Computed values

## Ga2Se5 (space group C2/m)
optB86b-vdW results
ρ: 5.10 g/cm³
formation energy ΔE_cp relative to the most competing phases: 17 meV per atom

## ordered K1.5Na0.5WO4 (space group C2/c)
DFT (r2SCAN) results
ρ: 4.43 g/cm³
formation energy ΔE_cp relative to the most competing phases: 4 meV per atom
cohesive energy per atom: 5.37 eV/atom

## ordered Ge0.5Si0.5S2 (space group I-4)
DFT (r2SCAN) results
effective mass of electrons: 1.13 m_0

## alpha-Ga2O3 (space group R-3c)
hybrid DFT (HSE06) results
K_HSE06: 236 GPa
G_HSE06: 103 GPa
modulus of elasticity (HSE06): 271 GPa
experimental value: bulk modulus = 220 GPa (powder, synchrotron X-ray diffraction in a diamond-anvil cell); Ga2O3 (R-3c): Young's modulus = 283.4 GPa (film, (0001) face, nanoindentation); Ga2O3 (β, C2/m): shear modulus = 88 GPa (298 K, Voigt average of measured single-crystal stiffnesses)

## Cu2BeSnTe4(123) surface (space group I-4)
r2SCAN+rVV10 results
remark: may be polar
γ_surf: 0.56 J/m²

## Pd3Pt2 (space group I4/mmm)
DFT-PBEsol results
net magnetic moment μ: 0.00 Bohr magnetons per atom

## CsTm2Cu3Se5 (space group Cmcm)
r2SCAN+rVV10 results
remark: 4f moments left out
net magnetic moment μ: 0.00 Bohr magnetons per atom

## MgIn2O4 (space group P4_122), neutral oxygen vacancy defect (VO)
DFT (r2SCAN) results
total magnetic moment difference (cell with one vacancy minus perfect cell): 0.00 μB